DFT results

rev-vdW-DF2 gives a bromine-on-tellurium substitution (next to 3 W) in hexagonal TaWTe₄ (space group P6̄m2, no. 187) (6.25% Br doping, -3% biaxial strain in the (0001) plane) (remark: doubtful: the cells may differ in a second way, such as a distortion that only some of them made, so their differences needn't come from the stated change) a density of states within about 0.4 eV of the Fermi energy of 0.515 states/eV per atom.
rev-vdW-DF2 predicts that the (001) facet of FeB-type TiSi (9.9 Å thick film) (remark: doubtful: it includes the strain energy of another functional's geometry) has a surface energy per unit area of 2.7 J m⁻².
MACE-MPA-0 (machine-learned potential) predicts that trigonal Zn₂SO (space group P3m1, no. 156) has a mean atomic volume of 16 Å³ per atom.
LDA predicts that a freestanding sheet of δ-GaSe (space group P6₃mc, no. 186) (1-layer) has a reciprocal of the direction-averaged inverse hole effective mass of 3.067 m_0.
PBEsol predicts that LuInAl2O6 (space group R3) has a crystal density of 7.215 g/cm3, a mean distance to the closest neighbouring atom of 1.934 Å, an a of 5.170 Å, a c-axis lattice parameter of 13.12 Å and an average nearest-neighbor distance around In (CN = 6) of 2.208 Å.
rev-vdW-DF2 gives rhombohedral GeSb₂Se₂Te₂ (space group R3m, no. 160) a computed band-gap energy of 0.3 eV.
PBE gives hexagonal MnSe (space group P6₃/mmc, no. 194) (remark: not the ground state) a density of states within about 0.2 eV of the Fermi energy of 0.590 states/eV per atom, a mean Fermi velocity ⟨vF⟩ of 4.323 10⁵ m/s, a degree of spin polarisation around EF of 9.45 % and a maximum atom-resolved spin moment of 4.233 μB.
PBEsol gives tetragonal ZrAl₃ a ΔEf of -0.5 eV/atom. Measurements on it find a formation enthalpy of -206.4 kJ/mol (D023 tetragonal (tI16), 298 K, solution calorimetry in liquid Al).
revPBE predicts that the (100) facet of monoclinic Sr₂CN₂Cl₂ (space group C2/m, no. 12) (4.8 Å thick film) has an EA of 1.1 eV.
PBE predicts that monoclinic PdNiGe₂ (space group P2₁/m, no. 11) has an a of 5.607 Å, a length of lattice vector b of 3.550 Å, a c-axis lattice parameter of 6.095 Å, a crystal density of 8.497 g/cm3, a mean distance to the closest neighbouring atom of 2.418 Å and a lattice parameter β (conventional cell) of 90.29 °.
PBE predicts that a neutral zinc vacancy (site 3 of 5) in trigonal MgZn₅O₆ (space group P3m1, no. 156) (36 atoms/cell) has a mean radial displacement of the defect's first coordination shell (positive outward) of 0.289 Å and a maximum host-atom displacement of 0.386 Å.
PBEsol gives a neutral zinc-on-calcium antisite defect in tetragonal Ca₂ZnN₂ (space group I4/mmm, no. 139) (25 atoms/cell) a mean radial displacement of the defect's first coordination shell (positive outward) of -0.073 Å and a maximum host-atom displacement of 0.080 Å.
PBE gives trigonal Cu₆BrF₂I₃ (space group P31m, no. 157) (remark: doubtful: it includes the strain energy of another functional's geometry) a ΔH_mix relative to Cu₂BrI (P3m1) and Cu₂FI (P3m1) of 18.39 meV atom⁻¹.
PBEsol predicts that SrPbTi2O6 (space group P4mm) has an a of 5.513 Å and a c-axis lattice parameter of 3.989 Å.
WC gives the (010) surface of Ta2Nb3N5 (space group Amm2) (14.8 Å film) (remark: doubtful: it includes the strain energy of another functional's geometry) a surface energy per unit area of 3.5 J m⁻².
PET-OMat-S (machine-learned potential) predicts that the (112̄0) facet of rhombohedral WSiC₂ (space group R3m, no. 160) (4.6 Å thick film) has a surface energy per unit area of 2.0 J m⁻².
PBEsol gives the (001) facet of tetragonal Li₄PH (space group I4₁/a, no. 88) (15.1 Å thick film) a VBM depth below vacuum of 3.4 eV.
PBEsol gives the (110) facet of monoclinic Ni₃Al₄ (space group C2/m, no. 12) (3.6 Å thick film) a mean distance to the closest neighbouring atom of 2.356 Å, a film thickness (nucleus to nucleus) of 2.838 Å and a minimum nearest-neighbour distance of 2.304 Å.
SevenNet-0 (machine-learned potential) gives the (001) surface of AgO4I (space group I41/a) (11.7 Å film) a surface energy per unit area of 0.1 J m⁻².
r²SCAN gives the (010) facet of orthorhombic Ni₂AlAs (space group Pmn2₁, no. 31) (10.8 Å thick film) (remark: doubtful: it includes the strain energy of another functional's geometry) a surface energy per unit area of 2.2 J m⁻².
r²SCAN predicts that monoclinic TaNbW₂S₇O (space group Cm, no. 8) has a mean atomic volume of 18 Å³ per atom.
PBE gives the (110) facet of zinc-blende Si₀.₅Ge₀.₅ (H-passivated thin film, t = 15.8 Å) a surface formation energy with respect to the bulk and H₂ molecules of 0.230 J m⁻².
r²SCAN gives a gallium-on-aluminum substitution in beta-NiAl (dopant: Ga, 25%) a density of states within about 0.4 eV of the Fermi energy of 0.441 states/eV per atom.
r²SCAN+rVV10 gives the (010) facet of orthorhombic Mg₂HgZnO₄ (space group Amm2, no. 38) (8.0 Å thick film) (remark: doubtful: the cells may differ in a second way, such as a distortion that only some of them made, so their differences needn't come from the stated change) an electron work function of 5.4 eV.